DFT results

We ran HSE06 hybrid DFT on TaNb3W4 (#47) and found that its ΔHf is -0.05 eV per atom. When Mo2AlC(11-20) surface (#160) (4.5 Å thick) is calculated with HSE06 hybrid DFT, the E_vac − EF is 3.88 eV. When a two-dimensional (2D) nanosheet of PdN2O6 (#14) (1 layer thick) is calculated with optB88-vdW, the computed energy band gap is 1.62 eV. We ran r2SCAN+D3(BJ) on YNbO4(010) surface (#13) (5.4 Å thick) and found that its electron affinity (EA) is 2.86 eV. We ran N12 on the neutral V_Ir defect (next to 8 Al, 2 Co and 4 Ir) in IrRhCoAl3 (#25) (simulation box of 48 atoms) (remark: doubtful) and found that its net spin magnetization integrated over the cell is 0.002 Bohr magnetons. Measurements on undoped Bi2Se3 (R-3m) find a band gap of 0.3 eV (298 K). We ran r2SCAN+D3(BJ) on the S_Se defect (6-fold site) in paraguanajuatite (Bi2Se3) (on 1 of 21 sublattice sites) and found that its computed widest band gap in the vicinity of the Fermi level is 0.632 eV and its computed energy of the lowest unoccupied state relative to the highest occupied state is 0.632 eV. We ran optB88-vdW on a neutral B vacancy in HgB2C8N8 (P-3m1) (38-atom cell) and found that its computed widest band gap in the vicinity of the Fermi level is 2.320 eV. When SrAuAg2(11-20) surface (#160) (9.3 Å thick) is calculated with DFT (PBEsol), the γ_surf is 0.83 J/m^2. We ran DFT (PBEsol) on Cu4Hg2Ge2Te7S (#1) and found that its volume per atom is 26.9 Å^3/atom. When the neutral V_Au defect in Sr2Au (#140) (supercell of 24 atoms, under gold-rich conditions) is calculated with r2SCAN meta-GGA, the defect formation energy is 1.83 eV. We ran HSE06 hybrid DFT on ZrTi2Pd4Sb4 (#121) and found that its ΔHf is -0.81 eV per atom. When LiBaGaP2(100) surface (#12) (21.6 Å thick) is calculated with HSE06 hybrid DFT, the computed energy band gap is 1.20 eV. When the Ga_Au defect in Zr2AuAl2 (#12) (on 1 of 6 sublattice sites) is calculated with r2SCAN meta-GGA, the a is 10.28 Å, the lattice constant b is 4.172 Å, the cell length c is 9.951 Å, the mean dopant-site bond length (CN = 4) is 2.578 Å and the volumetric strain based on volume per atom is -0.406 %. Experiment gives AlN (P63mc) a volume of 10.43 Å³/atom (diffraction). When AlN (Fm-3m) is calculated with r2SCAN meta-GGA, the volume per atom is 8.2 Å^3/atom. We ran r2SCAN meta-GGA on MgYNiCu(110) surface (#216) (4.6 Å thick) and found that its E_vac − EF is 2.85 eV. We ran HSE06 hybrid DFT on the neutral O_i defect in MgZnIn4O8 (#160) (simulation box of 28 atoms) and found that its computed widest band gap in the vicinity of the Fermi level is 2.049 eV and its computed energy of the lowest unoccupied state relative to the highest occupied state is 2.049 eV. We ran DFT-LDA on a neutral O interstitial in Ge3Si7C2 (P3m1) (36-atom cell) (remark: doubtful: the cells may differ in a second way, such as a distortion that only some of them made, so their differences needn't come from the stated change) and found that its electronic density of states near the Fermi level (within about 0.4 eV) is 0.114 states/eV per atom. When HgZn2S2Se(11-20) surface (#156) (6.0 Å thick) is calculated with HSE06 hybrid DFT, the IP is 6.36 eV. We ran r2SCAN meta-GGA on the Mg_Al defect (site 2 of 4) in Al6AsSb5 (#25) (on 1 of 24 sublattice sites) and found that its a is 4.301 Å, its lattice constant b is 13.01 Å, its cell length c is 6.092 Å, its mean dopant-site bond length (CN = 4) is 2.755 Å and its volumetric strain based on volume per atom is 0.480 %. We ran vdW-DF3-opt1 on the neutral He_i defect in Ta13Mo3 (#38) (supercell of 32 atoms, under tantalum-rich conditions) (remark: doubtful: it includes the strain energy of another functional's geometry) and found that its defect formation energy is 3.36 eV. When Ba4Ag8SnBiAs6 (#121) is calculated with DFT (PBEsol), the volume per atom is 23.5 Å^3/atom. When the Nb_Si defect (site 2 of 4) in SiO2 (#1) (on 1 of 16 sublattice sites) is calculated with MS-B86bl (remark: doubtful: it includes the strain energy of another functional's geometry), the substitution energy is 2.36 eV. When Ni3AuSn6(11-20) surface (#166) (4.3 Å thick) is calculated with r2SCAN meta-GGA, the γ_surf is 0.81 J/m^2. When the neutral V_P defect in a sheet of AuPS2 (simulation box of 32 atoms) is calculated with N12-SX (remark: doubtful), the IP is 5.83 eV. When Co5Pd(110) surface (#123) (7.2 Å thick) is calculated with MS-B86bl, the E_vac − EF is 4.34 eV. We ran HSE06 hybrid DFT on the neutral V_P defect (site 4 of 8) in In3Ga2Al3P8 (#6) (simulation box of 32 atoms) (remark: doubtful) and found that its computed widest band gap in the vicinity of the Fermi level is 0.894 eV, its net spin magnetization integrated over the cell is 0.000 Bohr magnetons and its largest local magnetic moment (spin contribution) is 0.000 Bohr magnetons. We ran r2SCAN meta-GGA on Zr5Ru4Ni(101) surface (#123) (9.5 Å thick) (remark: doubtful) and found that its electronic density of states near the Fermi level (within about 0.2 eV) is 0.716 states/eV per atom. We ran r2SCAN meta-GGA on the neutral As_In defect (next to 1 As and 3 Sb) in In2Al5As6Sb (#8) (simulation box of 42 atoms) and found that its average nearest-neighbor outward relaxation at the defect site is 0.024 Å and its largest displacement of a host atom is 0.137 Å. When Mn3Fe4 (#107) is calculated with DFT (PBEsol) (remark: doubtful; without LO-TO splitting), the top zone-centre optical mode is 299 1/cm. In the lab, Ga2Te5 (I4/m) shows a smallest direct gap of 1.36 eV (film, optical absorption corrected for scattering). We ran DSH on the Ta_Ga defect in Ga2Te5 (#87) (on 1 of 8 sublattice sites) (remark: doubtful) and found that its computed widest band gap in the vicinity of the Fermi level is 0.690 eV. We ran r2SCAN+rVV10 on the neutral V_Cs defect (site 2 of 2) in Cs4CdNi3F12 (#166) (simulation box of 40 atoms) and found that its net spin magnetization integrated over the cell is 13 Bohr magnetons and its largest local magnetic moment (spin contribution) is 1.977 Bohr magnetons. When the Ga_Si defect in Sc5SiS4 (#87) (on 1 of 4 sublattice sites) is calculated with r2SCAN meta-GGA, the electronic density of states near the Fermi level (within about 0.4 eV) is 0.402 states/eV per atom.